- VP$_{2}$O$_{7}$ (P2$_{1}$, #4): r2SCAN+U shear modulus 42 GPa, Young's modulus 105 GPa
- CdZn$_{2}$Te$_{3}$ (Imm2, #44): r2SCAN bulk modulus 46 GPa
- Ba$_{4}$Nb$_{6}$O$_{19}$ (I23, #197): r2SCAN+rVV10 magnetic moment 0.0 μB per atom
- B2 NiAl (Pm$\bar{3}$m, #221): PBEsol volume 12 Å³ per atom; vs measured: volume = 11.96 Å³/atom (diffraction)
- CuMnVO$_{4}$ (Cmcm, #63): r2SCAN formation energy -2.0 eV per atom
- Nd$_{6}$P$_{4}$Te (Cmcm, #63): r2SCAN density 6.03 g/cm³, energy above competing phases 10 meV/atom, states at Fermi level 0.38 per eV per atom
- SrSiO$_{3}$ (P$\bar{1}$, #2): HSEsol calculated band gap 6.2 eV
- Zn$_{4}$TeSe$_{3}$ (R3m, #160): r2SCAN+rVV10 binding energy of a hydrogen-like donor 18.2 meV, orbital radius of a hydrogen-like donor 40.4 Å, static permittivity that screens a point charge 9.8
- CsPbIBr$_{2}$ (Pnma, #62): r2SCAN+rVV10 volume 40 Å³ per atom
- SrRh$_{4}$As$_{2}$ (P4$_{2}$/mnm, #136): r2SCAN density 9.19 g/cm³, energy above competing phases 18 meV/atom, cohesive energy 4.84 eV/atom, states at Fermi level 0.56 per eV per atom
- FeAl$_{15}$Ge$_{16}$O$_{48}$ (P312, #149): r2SCAN shear modulus 76 GPa, Young's modulus 193 GPa
- DyPdSn (Pnma, #62): r2SCAN bulk modulus 102 GPa
- YHfAs$_{2}$ (R$\bar{3}$m, #166): r2SCAN density 7.92 g/cm³, energy above competing phases 19 meV/atom, cohesive energy 5.52 eV/atom, states at Fermi level 0.38 per eV per atom
- Al$_{4}$GeS$_{4}$ (Pa$\bar{3}$, #205): r2SCAN volume 21 Å³ per atom
- La$_{4}$Ni$_{3}$RuSi$_{4}$(112) (Pmm2, #25), slab: large: RPBE adsorption energy of H by RPBE -0.52 eV, adsorption energy of CO by RPBE -1.95 eV, adsorption energy of H less that of CO by RPBE 1.43 eV
- CsVWO6 (Ima2): HSE06 calculated band gap 3.9 eV